La<sub>2</sub>Se<sub>6</sub>Tl<sub>3</sub>Y (No. 12) was studied in M06-SX (remark: doubtful: it includes the strain energy of another functional's geometry), where its mixing enthalpy with respect to R-3m LaTlSe<sub>2</sub> and R-3m YTlSe<sub>2</sub> equals 5.693 meV per atom.

Within HSE06, α-PbO2-type tin(IV) oxide (No. 60) (under +1.8% shear between [010] and [100]) is found to have a computed lowest direct band-gap energy E<sub>dir</sub> of 3.158 eV. As measured, SnO2 (Pbcn) has a band gap of 3.74 eV (film, optical transmission).

ordered Mg<sub>0.75</sub>Zn<sub>0.25</sub>O (No. 44) (under 4 GPa pressure) was studied in HSE06, where its computed band gap equals 4.34 eV.

CdPb<sub>2</sub>S<sub>3</sub> (No. 71) was studied in r²SCAN, where its computed band gap equals 0.90 eV.

Within r²SCAN+D3(BJ), ordered AuPSe<sub>1.5</sub>S<sub>0.5</sub> (No. 8) is found to have a DOS within ~0.4 eV of E<sub>F</sub> of 0.132 states/eV per atom and a frequency of the highest optical mode at Γ in the computed cell of 493.7 cm^-1.

lead(II) metavanadate (No. 162) was studied in HSE06, where its volume equals 12.7 A^3/atom.

Within SevenNet-l3i5 (machine-learned potential), B<sub>2</sub>NP (No. 160) (ε<sub>biax</sub> = +3% in the (10-10) plane) is found to have a volume of 8.4 A^3/atom.

Within r²SCAN+D3(BJ), MgO<sub>6</sub>SnY<sub>2</sub> (No. 148) is found to have an E<sub>form</sub> of -3.09 eV atom⁻¹.

MoTa<sub>2</sub>W<sub>4</sub> (No. 166) was studied in r²SCAN, where its E<sub>form</sub> equals -0.13 eV atom⁻¹.

Cd4HgSe5 (R3m) (at 4 GPa) was studied in MACE-MPA-0+D3(BJ) (machine-learned potential) (remark: without LO-TO splitting), where its highest phonon wavenumber at q = 0 (without LO–TO splitting) equals 211 cm^-1.

RuPd5GeSi2 (Amm2) was studied in MACE-MPA-0 (machine-learned potential), where its volume equals 14.6 A^3/atom.

Within HSEsol, As<sub>2</sub>BeSr<sub>2</sub> (No. 36) (remark: doubtful) is found to have a computed band gap of 0.20 eV.

Within r²SCAN, AlBN<sub>2</sub> (No. 156) (under 4 GPa pressure) is found to have a computed band gap of 4.87 eV.

Within AM05, Y4SbP2Se (P2/m) (on the lattice of Y4AsP2Se) is found to have a DOS within ~0.2 eV of E<sub>F</sub> of 0.240 states/eV per atom.

Within HSE06, CGe<sub>3</sub>Si<sub>2</sub>Sn<sub>2</sub> (No. 38) (-3% axial strain in the [001] direction) is found to have a volume of 21.2 A^3/atom.

AuMgZr<sub>2</sub> (No. 99) (at the lattice parameters of MgZr<sub>2</sub>Rh) was studied in rSCAN, where its DOS within ~0.2 eV of E<sub>F</sub> equals 0.486 states/eV per atom and its mean carrier speed at the Fermi energy equals 4.270 10⁵ m/s.